{"compound": "cubic Ga1 Li1 Pt1 Ti1", "space_group": "F4̄3m", "method": "HSE", "theoretical electronic band gap [eV]": 1.79}
{"compound": "Li2CrBr4", "space_group": "C2/m", "system": "+1.6% biaxial strain in the (010) plane", "method": "MGGAC", "net magnetization [μB per atom]": 0.00}
{"compound": "orthorhombic titanium triselenide (TiSe₃)", "space_group": "Cmcm", "method": "rev-vdW-DF2", "E_f [eV per atom]": -0.86}
{"compound": "monoclinic Co3 Ni7", "space_group": "C2/m", "method": "PET-OMat-S (machine-learned potential)", "polycrystalline shear modulus in the Voigt-Reuss-Hill approximation [GPa]": 96.54, "Hill-averaged Young's modulus [GPa]": 247.8, "Voigt-Reuss-Hill Poisson ratio ν_VRH": 0.284, "polycrystalline longitudinal sound velocity [km s⁻¹]": 5.945, "speed of sound (shear waves, polycrystal) [km s⁻¹]": 3.268, "elastic-constant Debye temperature TD [K]": 490.7}
{"compound": "NiAs-type barium oxide", "system": "at 16 GPa", "method": "rigid-ion Morse (force field)", "atomic volume [A^3/atom]": 17.3}
{"compound": "hexagonal Ru1 Si2 Zr6", "space_group": "P6̄2m", "method": "r²SCAN", "second-order elastic constant C33 [GPa]": 138.2, "second-order elastic constant C44 [GPa]": 67.83, "Voigt-Reuss-Hill Poisson ratio ν_VRH": 0.341, "polycrystalline longitudinal sound velocity [km s⁻¹]": 5.332, "speed of sound (shear waves, polycrystal) [km s⁻¹]": 2.620, "elastic-constant Debye temperature TD [K]": 324.3}
{"compound": "tetragonal Cd1 Li2 Si1 Te4", "space_group": "I4̄2m", "method": "GGA-PBEsol", "polycrystalline shear modulus in the Voigt-Reuss-Hill approximation [GPa]": 10.12, "Hill-averaged Young's modulus [GPa]": 27.29, "second-order elastic constant C11 [GPa]": 43.32, "second-order elastic constant C12 [GPa]": 29.84, "second-order elastic constant C13 [GPa]": 22.86}
{"compound": "triclinic C₂₂H₁₈O₂", "space_group": "P1̄", "system": "at 3 GPa", "method": "SevenNet-l3i5+D3(BJ) (machine-learned potential)", "atomic volume [A^3/atom]": 7.7, "experimental value": "C22H18O2 (P-1) at ambient pressure: volume = 9.35 Å³/atom (100 K, diffraction)"}
{"compound": "Mn2FePtNi8", "space_group": "Cm", "method": "r²SCAN", "net magnetization [μB per atom]": 1.36}
{"compound": "monoclinic tantalum pentoxide (Ta₂O₅)", "space_group": "C2/m", "method": "GGA-PBEsol", "atomic volume [A^3/atom]": 17.9, "experimental value": "Ta2O5 (Pmmm): volume = 12.73 Å³/atom (diffraction)"}
{"compound": "orthorhombic Br4 Mn1 Rb2", "space_group": "Fmmm", "system": "+2% uniaxial strain along [001], other dimensions held", "method": "BLYP", "net magnetization [μB per atom]": 0.00}
{"compound": "cubic Ga3 Y1", "space_group": "Pm3̄m", "method": "GGA-PBEsol", "density of states N(E) averaged over approximately EF ± 0.2 eV [states/eV per atom]": 0.396, "⟨vF⟩ [10⁵ m/s]": 7.784}